DFT results

| formula | space group | system | method | cell volume per atom [Å^3/atom] | experimental value |
|---|---|---|---|---|---|
| LuV0.75Rh0.25O3 | Pnma | random alloy | r2SCAN+U | 11.0 | - |
| Bi1.25Cr0.75Te3 | R-3m, no. 166 | random-alloy phase | r2SCAN+rVV10 | 31.7 | - |
| Ruddlesden–Popper Sr3V2O7 | I4/mmm, no. 139 | - | r2SCAN+U | 12.6 | - |
| PbLa2Br2 | P-3m1, no. 164 | - | r2SCAN+rVV10 | 35.2 | - |
| ordered W0.5Mo2.5Al | P-4m2, no. 115 | - | r2SCAN meta-GGA | 15.2 | - |
| pyrite-type NiS2 | - | - | r2SCAN meta-GGA | 15.4 | volume 15.33 Å³/atom (diffraction) |
| HfCrC | P-62m, no. 189 | - | r2SCAN meta-GGA | 11.7 | - |
| BaTi8O16 | P-1, no. 2 | - | r2SCAN+U | 12.3 | - |
| LiPdPaS3 | Cmcm | - | r2SCAN+rVV10 | 20.1 | - |
| In1.25Lu0.75O3 | Ia-3, no. 206 | random-alloy phase | r2SCAN meta-GGA | 13.4 | - |
| La3InO3 | C2/m, no. 12 | - | r2SCAN meta-GGA | 22.7 | - |
| Tl3Co2F7 | C2, no. 5 | - | r2SCAN+U+rVV10 | 15.2 | - |